(C6H16O2N2)(HI2O6)(IO3) (P21): theory against experiment

Volume
- calculated, r²SCAN+rVV10: 9.55 Å³/atom
- experiment: 9.99 Å³/atom (293 K, diffraction)